{"formula": "monoclinic ordered Bi₂Te₀.₅S₂.₅", "sg": "Cm, No. 8", "xc": "r2SCAN+rVV10", "volume [Å³/atom]": 27.9}
{"formula": "Ti3WC4", "sg": "R-3m", "xc": "r2SCAN+rVV10", "volume [Å³/atom]": 10.1}
{"formula": "tetragonal Sm₂BiO₂", "sg": "I4/mmm, No. 139", "xc": "r²SCAN", "volume [Å³/atom]": 21.5}
{"formula": "orthorhombic Ag₅In₂", "sg": "Cccm, No. 66", "xc": "r²SCAN", "volume [Å³/atom]": 19.2}
{"formula": "monoclinic ordered Sr₀.₅Ca₀.₅N", "sg": "C2/m, No. 12", "xc": "r²SCAN", "volume [Å³/atom]": 19.9}
{"formula": "rhombohedral La₃O₃Se", "sg": "R-3, No. 148", "xc": "r2SCAN+rVV10", "volume [Å³/atom]": 21.7}
{"formula": "MgTiRh", "sg": "P4/nmm", "xc": "r2SCAN+rVV10", "volume [Å³/atom]": 16.1}
{"formula": "monoclinic YSb₃Se₆", "sg": "P2₁/m, No. 11", "xc": "r2SCAN+rVV10", "volume [Å³/atom]": 27.8}
{"formula": "orthorhombic LiCaSb", "sg": "Pnma, No. 62", "xc": "r²SCAN", "volume [Å³/atom]": 24.6}
{"formula": "monoclinic Sr₂Ca₂N₃", "sg": "C2/m, No. 12", "xc": "r²SCAN", "volume [Å³/atom]": 20.8}
{"formula": "monoclinic Sr₂Al₂SiO₇", "sg": "P2₁, No. 4", "xc": "r²SCAN", "volume [Å³/atom]": 13.5}
{"formula": "hexagonal ErRhSn", "sg": "P-62m, No. 189", "case": "treated as non-magnetic", "xc": "r²SCAN", "volume [Å³/atom]": 20.4, "experiment": "ErRhSn (P-62m): volume 20.32 Å³/atom (diffraction)"}
{"formula": "orthorhombic Y₂Ni₂Ag", "sg": "Cmmm, No. 65", "xc": "r²SCAN", "volume [Å³/atom]": 19.5}
{"formula": "monoclinic Ag₃InF₇", "sg": "Cm, No. 8", "xc": "r2SCAN+rVV10", "volume [Å³/atom]": 14.0}
{"formula": "Ga2Ge2O7", "sg": "P21/c", "xc": "r2SCAN+rVV10", "volume [Å³/atom]": 11.9}
{"formula": "Ca2AuN", "sg": "Cmcm", "xc": "r²SCAN", "volume [Å³/atom]": 19.7, "experiment": "volume 19.89 Å³/atom (diffraction)"}
{"formula": "orthorhombic Ca₁₅Cu₁₆VO₃₂", "sg": "Fmm2, No. 42", "xc": "r2SCAN+U", "volume [Å³/atom]": 11.7}
{"formula": "Er2Hf2O7", "sg": "Fd-3m", "xc": "r²SCAN", "volume [Å³/atom]": 12.8}
{"formula": "monoclinic CrTe₅", "sg": "P2/m, No. 10", "xc": "r2SCAN+rVV10", "volume [Å³/atom]": 29.3}
{"formula": "rhombohedral Mo₃N₂", "sg": "R-3m, No. 166", "xc": "r²SCAN", "volume [Å³/atom]": 11.2}
{"formula": "tetragonal In₂BiP", "sg": "I-42d, No. 122", "xc": "r2SCAN+rVV10", "volume [Å³/atom]": 31.0}
{"formula": "Mg6VO8", "sg": "Fm-3m", "xc": "r²SCAN", "volume [Å³/atom]": 9.9}
{"formula": "Cu16Al16TeSe16S15", "sg": "C2", "xc": "r2SCANh", "volume [Å³/atom]": 20.2}
{"formula": "tetragonal AgIn₂SbTe₂", "sg": "I-4m2, No. 119", "xc": "r2SCANh", "volume [Å³/atom]": 34.3}